Simulation summary

Compound & Symmetry & System & Theory & Remark & Result & measured \\
\hline
LaCu2P2 & P-3m1 & (10-11) surface, 12.1 Å film & HISS & - & calculated band gap 0.0 eV & - \\
LaRhSn$_{3}$ & I4mm, No. 107 & - & DFT (PBEsol) & without LO-TO splitting & highest zone-center phonon frequency 235 cm⁻¹ & - \\
BaPtAuBiSb(010) surface & P2$_{1}$/m, No. 11 & 9.6 Å slab & DFT (PBEsol) & - & surface energy 0.7 J/m² & - \\
TiTa$_{2}$Ge$_{6}$(001) surface & C222, No. 21 & 6.7 Å slab & HSE06 hybrid DFT & - & work function 4.4 eV & - \\
Cu2HfSe3 & P-1 & Cl substituting for Se (next to 3 Cu and 3 Hf), 1 in 12 & HSE06 hybrid DFT & - & calculated widest gap near the Fermi level 1.365 eV; calculated gap between filled and empty levels 0.000 eV & - \\
Mg3La3PdIn2 & P-62m & (10-10) surface, 13.2 Å film & r2SCAN meta-GGA & - & density of states within about 0.2 eV of the Fermi level 1.063 states/eV per atom & - \\
Mn3FeCoPd2Ni & C2/m & - & DFT (PBEsol) & doubtful: the cell and its end members may not have kept one structure & energy of mixing from Fe4CoPd2Ni and Mn4CoPd2Ni in the I4/mmm structure 37.70 meV/atom & - \\
TiTaIr$_{2}$Co$_{4}$ & Pmm2, No. 25 & - & r2SCAN meta-GGA & - & density of states within about 0.4 eV of the Fermi level 0.830 states/eV per atom & - \\
AgCu$_{2}$Zn$_{3}$ & P4/mmm, No. 123 & - & WC & - & formation energy -0.1 eV per atom & - \\
paramontroseite vanadium(IV) oxide(100) surface & - & 13.9 Å slab & r2SCAN meta-GGA & - & density of states within about 0.2 eV of the Fermi level 0.268 states/eV per atom; spin polarisation near the Fermi level 100 %; largest spin moment on one atom 1.012 μB & - \\
Fe$_{2}$Al$_{3}$Si & Fd$\bar{3}$m, No. 227 & $\mathrm{Ge_{Si}}$, 1 out of 4 & PBEsol+DMFT & - & largest lasting moment of a d shell in the paramagnet 0.255 μB; largest instantaneous moment of a d shell 1.652 μB & - \\
MgY$_{4}$In$_{3}$(100) surface & I4/mmm, No. 139 & 7.9 Å slab & N12 & - & density of states within about 0.2 eV of the Fermi level 1.123 states/eV per atom & - \\
In$_{4}$GaN$_{5}$(100) surface & Imm2, No. 44 & 5.2 Å slab & HSE06 hybrid DFT & - & calculated smallest direct gap 1.509 eV & Ga0.2In0.8N (alloy, P63mc): band gap 0.98 eV (film, 10 K, photoluminescence) \\
beta-plumbic oxide & - & $\mathrm{Pt_{Pb}}$, 1 out of 8 & vdW-DF2 & doubtful: the cell isn't fully relaxed & calculated gap between filled and empty levels 0.000 eV & - \\
Rh$_{4}$Cu$_{2}$B$_{3}$ & Amm2, No. 38 & $\mathrm{V_{Rh}}^{0}$ (site 2 of 4), 36-atom supercell, referenced to the pure elements & HSE06 hybrid DFT & doubtful: it includes the strain energy of another functional's geometry & formation energy 2.9 eV & - \\
In$_{2}$Ga$_{4}$Te$_{5}$Se & - & $\mathrm{Ga_{In}}^{0}$ (next to 1 Ga, 2 Se and 1 Te) in a sheet, 36-atom supercell, referenced to the pure elements & DFT (PBEsol) & - & formation energy -0.1 eV & - \\